Computed values

crystal, symmetry, case, method, theoretical direct band gap [eV], experiment
orthorhombic ScNbO₄ (scandium niobate), "Cmmm, orthorhombic", -0.8% strain applied along the [100] axis, evGW0@r2SCAN, 3.966, "unstrained ScNbO4 (monoclinic wolframite-type, P2/c): band gap 4.8 eV (powder, UV-vis diffuse reflectance)"